DFT results

## NSc4 in P2/m
DFT-r2SCAN results
volume: 19.4 Å³/atom

## Fe6Ta4O19 in P-31m
DFT-HSE06 results
largest atomic moment: 3.85 μB
magnetisation: 0.00 T
lead of parallel spins over the best other order: -208 meV per magnetic atom

## Fe4LuP2 in P42/mnm
DFT-r2SCAN results
density: 8.10 g/cm³
energy above competing phases: 34 meV/atom
cohesive energy: 4.88 eV/atom
states at Fermi level: 0.54 per eV per atom

## Fe3RuAl8 in P42/mnm
DFT-PBEsol results
shear modulus: 119 GPa
Young's modulus: 287 GPa

## AuCoMn4 in P42/mmc
DFT-r2SCAN results
largest atomic moment: 3.87 μB
magnetisation: 0.00 T
size of the spin polarisation at Fermi level: 0.00 %
lead of parallel spins over the best other order: -179 meV per magnetic atom

## Ge2MgMn2Sc in P4mm
DFT-r2SCAN results
shear modulus: 56 GPa
Young's modulus: 135 GPa

## B1 CaSe
derived from diffusion Monte Carlo on cohesion (with LDA's fixed nodes) and from the RPA on formation and cohesion (on r2SCAN's orbitals) results
shortfall of the RPA's cohesive energy: 0.29 eV per atom

## AlO4Ta in I41md
DFT-r2SCAN results
volume: 10.3 Å³/atom
experiment: AlO4Ta (C2/m): volume 11.73 Å³/atom (diffraction)